First-principles data

Q: What does PBEsol give for Pd$_{2}$AsTe [P2$_{1}$/c, No. 14]?
A: The atomic volume is 19.0 Å^3/atom.

Q: What does r2SCAN give for Pt$_{2}$FeV [Pmmn, No. 59] (remark: doubtful)?
A: The atomic volume is 14.1 Å^3/atom.

Q: What does MACE-MPA-0 (machine-learned potential) give for PtRuO$_{4}$ [P2$_{1}$/c, No. 14]?
A: The atomic volume is 11.1 Å^3/atom.

Q: What does PET-OMat-S (machine-learned potential) give for Cd3SSeTe [Cc]?
A: The atomic volume is 30.5 Å^3/atom.

Task: estimate the SevenNet-0 (machine-learned potential) result for CoCsF$_{3}$ [P6$_{3}$/mmc, No. 194].
Answer: atomic volume 19.5 Å^3/atom
Experiment gives CoCsF3 (R-3m) a volume of 16.69 Å³/atom (diffraction).

Q: What does PBEsol give for Al$_{4}$CuZnO$_{8}$ [F$\bar{4}$3m, No. 216]?
A: The atomic volume is 9.5 Å^3/atom.

Task: estimate the HSE06 result for Ga$_{3}$AlIr$_{4}$Ba$_{8}$ [R3m, No. 160].
Answer: atomic volume 37.7 Å^3/atom

Task: estimate the PBEsol result for Ge$_{2}$SnSiC$_{6}$ [Cm, No. 8].
Answer: atomic volume 10.9 Å^3/atom

Q: What does PET-OMAD-S (machine-learned potential) give for AgPdZnSi2 [C2]?
A: The atomic volume is 16.5 Å^3/atom.

Q: What does PBEsol give for Li2CaY3S6 [C2/m]?
A: The atomic volume is 20.2 Å^3/atom.

Q: What does GAM give for In$_{4}$Au$_{4}$TeSe$_{7}$ [Pm, No. 6]?
A: The atomic volume is 33.6 Å^3/atom.

Q: What does HSE06 give for CdPb$_{2}$SeTe$_{2}$ [C2/m, No. 12]?
A: The atomic volume is 31.1 Å^3/atom.

Q: What does SevenNet-0 (machine-learned potential) give for In$_{3}$Au$_{4}$SbO$_{8}$ [R$\bar{3}$m, No. 166]?
A: The atomic volume is 15.8 Å^3/atom.

Task: estimate the PBEsol result for AlIr$_{6}$Y$_{2}$B$_{3}$ [P$\bar{6}$m2, No. 187].
Answer: atomic volume 14.2 Å^3/atom

Q: What does MACE-MPA-0 (machine-learned potential) give for In$_{4}$AsP$_{3}$S$_{4}$ [Cm, No. 8]?
A: The atomic volume is 21.8 Å^3/atom.

Task: estimate the PBEsol result for Sr$_{2}$RaS$_{3}$ [P$\bar{3}$m1, No. 164].
Answer: atomic volume 29.1 Å^3/atom